First-principles data

PBE gives CdP$_{2}$ (cadmium diphosphide) [Pa-3] a volume of 21.7 Å³/atom. In experiments on CdP2 (Pna21), the volume is 23.07 Å³/atom (diffraction). PBE gives InGe [Pm-3m] a volume of 23.4 Å³/atom. SCAN predicts that ScAlO3 [I4/mcm] has a volume of 9.3 Å³/atom. When ScAlO3 (Pnma) is measured, the volume is 9.30 Å³/atom (diffraction). PBE gives W$_{4}$Ni$_{2}$B [Fd-3m] a volume of 13.2 Å³/atom. PBEsol predicts that ordered Mg$_{0.5}$Cd$_{0.5}$S [P4/mmm] has a volume of 18.7 Å³/atom. PBE gives CoPtNi$_{2}$Si$_{4}$ [Pm] (biaxial ε$_{∥}$ = +1%, (010) plane) a volume of 13.0 Å³/atom. LDA predicts that ZrTiMoC [P-6m2] has a volume of 14.2 Å³/atom. MS2 predicts that LiRuPb$_{2}$ [Fm-3m] has a volume of 18.8 Å³/atom. rev-vdW-DF2 predicts that hexagonal close-packed osmium has a volume of 14.0 Å³/atom. When it is measured, the volume is 13.98 Å³/atom (diffraction). r2SCAN predicts that CdSc$_{2}$S$_{4}$ [I-4] has a volume of 26.9 Å³/atom. r2SCAN+D3(BJ) predicts that Sn2SSe3 [P-3m1] (+0.5% biaxial strain in the (0001) plane) has a volume of 25.6 Å³/atom. PBE predicts that TiTaSi2 [Pm] (at 7.5 GPa) has a volume of 14.6 Å³/atom. r2SCAN+D3(BJ) predicts that TaTiSe$_{4}$ [P-6m2] has a volume of 21.8 Å³/atom. vdW-DF predicts that HfMoPt$_{8}$ [P-1] (+2.4% axial strain in the [001] direction) has a volume of 16.7 Å³/atom. PBE gives Ta$_{2}$O$_{5}$ (tantalum pentoxide) [Cmmm] (-2% axial strain in the [010] direction) a volume of 14.0 Å³/atom. Experimentally, unstrained Ta2O5 (Pmmm) has a volume of 12.73 Å³/atom (diffraction). PET-OMat-S (machine-learned potential) gives CdCu$_{3}$O$_{4}$ [Pm] (biaxial ε$_{∥}$ = +3.6%, (001) plane) a volume of 12.8 Å³/atom. PBE predicts that TaVO$_{5}$ [I4mm] has a volume of 17.4 Å³/atom. When TaVO5 (Pnma) is measured, the volume is 16.19 Å³/atom (diffraction). MACE-MPA-0 (machine-learned potential) gives LaYO$_{3}$ (lanthanum yttrium oxide) [P3m1] (-2.25% axial strain in the [1-100] direction) a volume of 15.3 Å³/atom. PBE gives MgCuO2 [R-3m] a volume of 9.7 Å³/atom. r2SCAN+D4 predicts that GaAlAs2 [P3m1] has a volume of 22.6 Å³/atom. PET-OMat-S (machine-learned potential) predicts that PtNi$_{4}$ [R-3m] (biaxial ε$_{∥}$ = +1%, (0001) plane) has a volume of 12.2 Å³/atom. PBE+D3(BJ) predicts that TaMoS$_{4}$ [P-6m2] has a volume of 18.0 Å³/atom. PBEsol predicts that ZrVN$_{2}$ [P4/mmm] has a volume of 10.4 Å³/atom. PET-OMat-S (machine-learned potential) gives CoPtPdNi [Pmmm] a volume of 13.3 Å³/atom. PBEsol gives fcc gold a volume of 17.0 Å³/atom. When it is measured, the volume is 16.96 Å³/atom (diffraction). MACE-MPA-0 (machine-learned potential) gives Li2SrTa2O7 [I4/mmm] a volume of 12.4 Å³/atom. As measured, it has a volume of 11.83 Å³/atom (diffraction). PBE predicts that Fe$_{3}$Co$_{2}$Mn [P4/mmm] has a volume of 11.4 Å³/atom. PBEsol predicts that Hg$_{7}$SSe$_{6}$ [Imm2] has a volume of 28.5 Å³/atom. PBE predicts that W$_{5}$Mo$_{2}$ [Fmmm] has a volume of 16.0 Å³/atom. PBE predicts that TbY$_{2}$FeGe$_{2}$ [Pnma] has a volume of 22.5 Å³/atom. rev-vdW-DF2 gives InPbSe [R-3m] a volume of 33.4 Å³/atom. PBEsol gives PtAl [R-3m] a volume of 14.7 Å³/atom.